[r²SCAN+rVV10] rhombohedral Li6OF4 in R-3m: volume = 8.9 Å³/atom
[DFT (r2SCAN)] TaBeB2 in Pnma: volume = 8.9 Å³/atom
[DFT (r2SCAN)] Li5(CN2)N in P3m1, no spin: volume = 9.6 Å³/atom
[DFT (r2SCAN)] rhombohedral MgFe2O4 in R3m: volume = 10.5 Å³/atom; vs expt.: MgFe2O4 (P4122): volume 9.98 Å³/atom (diffraction)